Computed values

alpha-molybdenum disilicide (I4/mmm) by DFT (LDA) => average volume per atom 13.1 Å³ per atom; vs observed: volume = 13.42 Å³/atom (diffraction)